Computed values

We ran DFT-r2SCAN on orthorhombic LaCuO$_{2}$ in Pmma, no. 51 and found that its average volume per atom is 16 Å³/atom. As measured, LaCuO2 (R-3m) has a volume of 18.10 Å³/atom (diffraction).

We ran DFT-PBEsol on cubic MnRh in Pm-3m, no. 221 (+2.4% biaxial strain parallel to (110), zero out-of-plane strain) and found that its calculated energy gap is 0.0 eV.